{"compound": "Ca3MoO6", "space_group": "P21/c", "method": "HSEsol", "computed band gap [eV]": 3.91}
{"compound": "cubic Ag₇Sn", "space_group": "Fm3̄m", "method": "r2SCAN+rVV10", "computed band gap [eV]": 0.00}
{"compound": "trigonal LaRhTeO₆", "space_group": "P3̄1c", "method": "HSE06", "computed band gap [eV]": 4.19}
{"compound": "tetragonal AgCuCdSiTe₄", "space_group": "I4̄", "method": "r2SCAN+rVV10", "computed band gap [eV]": 0.95}
{"compound": "tetragonal Sc₂InSe", "space_group": "P4/nmm", "method": "HSE06", "computed band gap [eV]": 0.00}
{"compound": "hexagonal CdTe", "space_group": "P6₃mc", "method": "HSE06+D3", "computed band gap [eV]": 1.72, "experiment": "CdTe (P63mc): band gap 1.47 eV (film, UV-Vis absorption)"}
{"compound": "orthorhombic Ba₃AlSb₃", "space_group": "Cmce", "method": "r²SCAN", "computed band gap [eV]": 0.78}
{"compound": "trigonal ordered MoTe₁.₅Se₀.₅", "space_group": "P3m1", "method": "HSE06", "computed band gap [eV]": 1.01}
{"compound": "orthorhombic BaSnS₃", "space_group": "P2₁2₁2₁", "method": "HSE06", "computed band gap [eV]": 3.30}
{"compound": "Tl2MnGeTe4", "space_group": "I-42m", "method": "r2SCAN+rVV10", "computed band gap [eV]": 0.54}
{"compound": "triclinic La₅Mn₅O₁₆", "space_group": "P1", "method": "HSE06", "computed band gap [eV]": 0.00}
{"compound": "V3AsN", "space_group": "Cmcm", "method": "r²SCAN", "computed band gap [eV]": 0.00, "experiment": "band gap 0 eV (filled Re3B type, a metal, no gap)"}
{"compound": "trigonal Li₃LaSb₂", "space_group": "P3̄m1", "system": "start: r²SCAN", "method": "GW (G₀W₀@r2SCAN)", "computed band gap [eV]": 0.40}
{"compound": "RuTeSe", "space_group": "P213", "method": "an optimally tuned hybrid with spin-orbit coupling", "computed band gap [eV]": 0.64}
{"compound": "IrN2", "space_group": "P21/c", "method": "r2SCANh", "computed band gap [eV]": 1.07}
{"compound": "trirutile Cr₂TeO₆", "method": "r2SCAN+U", "computed band gap [eV]": 2.15}